Simulation summary

DFT-PBEsol predicts that tetragonal Sc4ZrO4 [I4/m] has a bulk modulus B_0 of 173 GPa.

MACE-MPA-0 (machine-learned potential) predicts that A15 W3Si has an E_form of -0.09 eV/atom.

DFT (LDA) gives SrZnO2 [R-3m] (remark: without LO-TO splitting) a highest-frequency Γ mode without LO–TO splitting of 775 1/cm.

PBEsol+SOC predicts that TiNbF6 [Fm-3m] has a largest absolute orbital contribution to an atom's magnetic moment of 0.036 Bohr magnetons.

DFT-r2SCAN gives cubic Sc5AgS8 [F-43m] an electron effective mass of 0.67 m_0.

DFT-HSE06 gives trigonal ordered Zn0.25Cd0.75S0.25Te0.75 [P3m1] a calculated E_g^dir of 0.885 eV and a hole effective mass (harmonic mean over directions) of 0.269 m_0.

DFT (LDA) gives RhSn2 [Fm-3m] a C44 of 33.43 GPa, a polycrystalline Poisson's ratio ν (Hill average) of 0.368, a longitudinal wave speed c_L in a polycrystal of 4.337 km s⁻¹, a polycrystalline transverse sound velocity of 1.981 km s⁻¹ and a Debye temperature from elastic constants of 242.5 K.

Measurements on In3AlP4 (alloy, P63mc) find a band gap of 2.05 eV (nanostructure, 300 K, cathodoluminescence). evGW@r²SCAN predicts that In3AlP4 [Pmm2] (on the lattice of In3AlAs4) has a calculated energy band gap of 1.17 eV.

Experiment gives AgAlS2 (I-42d) a band gap of 3.13 eV (single crystal, room-temperature gap). DFT (LDA) predicts that hexagonal AgAlS2 [P63/mmc] has a calculated energy band gap of 1.56 eV.

DFT-HSE06 gives orthorhombic CsCuSe [Cmcm] (+1.2% uniaxial strain along [100]) a calculated E_g^dir of 2.755 eV, a strain energy of 0.268 meV atom⁻¹ and a σ (uniaxial, tension positive) of 0.191 GPa.

HSE06+D3(BJ) predicts that rhombohedral CB4Cl6O [R3m] (at 4.5 GPa) (remark: without LO-TO splitting) has a highest-frequency Γ mode without LO–TO splitting of 2287 1/cm.

DFT (LDA) predicts that rhombohedral ordered Sc0.5Ga0.125Al0.375N [R3m] (remark: doubtful: it includes the strain energy of another functional's geometry) has an E_form of -1.74 eV/atom.